{"compound": "GeHf5N8", "space_group": "No. 82", "method": "DFT-PBE", "density [g/cm³]": 8.611, "mean distance to the nearest neighbour [Å]": 1.991, "lattice constant a [Å]": 7.569, "lattice constant c [Å]": 7.252, "mean distance from the Hf site to its 4 nearest neighbours [Å]": 2.062}
{"compound": "Sn2Li2O5", "space_group": "No. 37", "method": "DFT-PBE", "remark": "doubtful", "hole mass (harmonic mean over directions) [m_e]": 3.374}
{"compound": "WTaS2Se2", "space_group": "No. 187", "system": "+3% biaxial strain in the (0001) plane, other dimensions held", "method": "PBE+D3(BJ)", "density of states within about 0.2 eV of the Fermi level [states/eV per atom]": 0.455, "energy relative to the unstrained cell [meV/atom]": 25.48, "mean in-plane stress, positive in tension [GPa]": 6.672}
{"compound": "alpha-cristobalite germania", "method": "WC", "theoretical band gap [eV]": 3.53, "observed": "GeO2 (rutile, P42/mnm): band gap = 4.68 eV"}
{"compound": "4H-zinc sulphide", "system": "started as P63mc", "method": "GW (G₀W₀@PBE)", "theoretical band gap [eV]": 3.18, "observed": "band gap = 3.85 eV (4H)"}
{"compound": "AgS", "space_group": "No. 216", "system": "on the lattice of AgSe", "method": "DFT (LDA)", "density of states within about 0.2 eV of the Fermi level [states/eV per atom]": 0.980, "mean Fermi velocity [10⁵ m/s]": 4.449}
{"compound": "Zn3Mg3S5Se", "space_group": "No. 156", "system": "-2.25% uniaxial strain along [11-20], other dimensions held", "method": "LAK", "hole mass (harmonic mean over directions) [m_e]": 0.523}
{"compound": "cubic germanium telluride", "space_group": "No. 225", "method": "DFT-PBE", "volume [Å³/atom]": 27.2, "observed": "volume = 27.27 Å³/atom (diffraction)"}
{"compound": "Bi2Pd3S2", "space_group": "No. 12", "method": "DFT-PBE", "density [g/cm³]": 8.717, "mean distance to the nearest neighbour [Å]": 2.489, "lattice constant a [Å]": 11.96, "lattice constant b [Å]": 8.484, "lattice constant c [Å]": 8.403, "β of the conventional cell [°]": 134.3}
{"compound": "Mn2VSbSe5", "system": "sheet", "method": "DFT-PBEsol", "remark": "doubtful", "work function [eV]": 5.17}
{"compound": "InLiO", "space_group": "P4/mmm", "system": "-0.75% biaxial strain in the (001) plane", "method": "DFT-PBEsol", "density of states within about 0.2 eV of the Fermi level [states/eV per atom]": 0.151, "mean Fermi velocity [10⁵ m/s]": 7.753, "energy relative to the unstrained cell [meV/atom]": 0.985, "mean in-plane stress, positive in tension [GPa]": -1.226}
{"compound": "NbHfPb2O6", "space_group": "No. 99", "system": "at 9 GPa", "method": "DFT-PBE", "volume [Å³/atom]": 13.3}
{"compound": "TlFeW2O8", "space_group": "P2/c", "method": "PBE+U", "volume [Å³/atom]": 13.8}
{"compound": "NbVO4", "space_group": "No. 65", "method": "DFT-PBEsol", "volume [Å³/atom]": 10.8}
{"compound": "ZnCd4Mg2Se7", "space_group": "No. 160", "system": "+1% uniaxial strain along [0001]", "method": "PET-OMAD-S (machine-learned potential)", "volume [Å³/atom]": 26.8}
{"compound": "calcium digermanide", "space_group": "No. 164", "method": "DFT-PBE", "remark": "without LO-TO splitting", "top optical phonon [cm-1]": 222}